Simulation summary

DD-r2SCANH gives LiBe(CO₃)F in R3, No. 146 an excess of the least direct gap over the band gap by DD-r2SCANH of 0.33 eV.
HSE06 gives CsCaBiCl₆ in P312, No. 149 a calculated least direct gap of 5.11 eV and a calculated band gap with spin-orbit coupling of 3.88 eV.
r²SCAN gives Ca₃ScAs₃ in R3c, No. 161 a net magnetic moment of 0.00 μB per atom.
a learned potential, on a structure that the potential relaxed and DFT didn't gives Ba₃BiO₃Br₃ in Pnma, No. 62 a volume by a learned potential, on a structure that it relaxed and DFT didn't of 27.10 Å³ per atom, a formation energy by a learned potential, on a structure that it relaxed and DFT didn't of -2.494 eV per atom and an energy above rivals by a learned potential, on a structure that it relaxed and DFT didn't of -42 meV per atom.
r²SCAN gives Bi6O11 in C2 (no spin) a formation energy of -1.08 eV per atom.
When CeAlSi (I41md) is measured, the ordered moment is 1.2 μB (single crystal, for Ce, 1.4 K, single-crystal neutron diffraction). PBE gives CeAlSi in I4₁md, No. 109 a largest atomic moment of 0.77 μB, a magnetisation of 0.17 T, a size of the spin polarisation at Fermi level of 82 % and a lead of parallel spins over the best other order of 9 meV per magnetic atom.
r²SCAN predicts that CuMnO2 in C2/m has a formation energy of -1.52 eV per atom.
r2SCAN+rVV10 gives TcSi in Pm-3m a net magnetic moment of 0.00 μB per atom.
r²SCAN predicts that NaTcH₈ in Amm2, No. 38 has a Bader charge of H of -0.21 e.
Measurements on Ba2PbO4 (I4/mmm) find a volume of 17.44 Å³/atom (diffraction). r²SCAN gives Ba₂PbO₄ (barium orthoplumbate) in P4₂/ncm, No. 138 a volume of 17.8 Å³ per atom.
r²SCAN predicts that Nb₄O₅ in Cmmm, No. 65 (non-spin-polarized) has a density of 6.76 g/cm³, a cohesive energy of 6.83 eV/atom and a states at Fermi level of 0.245 per eV per atom.
r²SCAN gives ordered Be₃As₁.₅P₀.₅ in Ia3̄, No. 206 a calculated least direct gap of 0.98 eV.
Measurements on MnB (orthorhombic, Pnma) find a density of 6.36 g/cm³ (theoretical density). r²SCAN predicts that MnB in Cmcm has a density of 6.54 g/cm³, a cohesive energy of 5.17 eV/atom and a states at Fermi level of 0.31 per eV per atom.
r²SCAN predicts that ordered Rb₀.₂₅K₀.₇₅Cl in Im3̄m, No. 229 has an electronic permittivity by r2SCAN of 2.54.
r2SCAN+rVV10 predicts that Sc₂CF₂ in R3̄m, No. 166 has a shear modulus of 41 GPa.
PBE predicts that Ta₄IrB₄ in C2/m, No. 12 has a density of 15.02 g/cm³, an energy above competing phases of 34 meV/atom, a cohesive energy of 7.96 eV/atom and a states at Fermi level of 0.29 per eV per atom.
HSEsol predicts that NaLiTe in P6̄2m, No. 189 has a calculated least direct gap of 3.08 eV, a density of 3.65 g/cm³ and an energy above competing phases of 25 meV/atom.
In experiments on KCrCl3 (phase not stated), the formation enthalpy is -203.7 kcal/mol. PBE gives KCrCl₃ in Pnma, No. 62 a formation energy of -1.41 eV per atom.
PBE predicts that RbNbF6 in Fm-3m has a formation energy of -3.19 eV per atom.
Experimentally, Tc5Si3 (phase not stated) has a density of 8.968 g/cm³ (X-ray). r²SCAN gives Tc5Si3 in I4/mcm a density of 8.97 g/cm³, a cohesive energy of 6.09 eV/atom and a states at Fermi level of 0.82 per eV per atom.
r²SCAN predicts that RbNa₃SnO₃ in C2, No. 5 has a volume of 20.8 Å³ per atom.
r²SCAN gives KY₂CuSe₄ in Cmcm, No. 63 a net magnetic moment of 0.00 μB per atom.
r2SCAN+U predicts that perovskite neodymium chromite has a formation energy of -3.16 eV per atom.
PBEsol+DMFT at 600 K, paramagnetic predicts that BaLa₂Cr₂TiO₉ in P3̄m1, No. 164 (double counting: following, kelvin: 600) has a paramagnet's largest lasting local moment along one axis by DMFT of 2.9 μB and a largest instantaneous local moment along one axis by DMFT of 3.01 μB.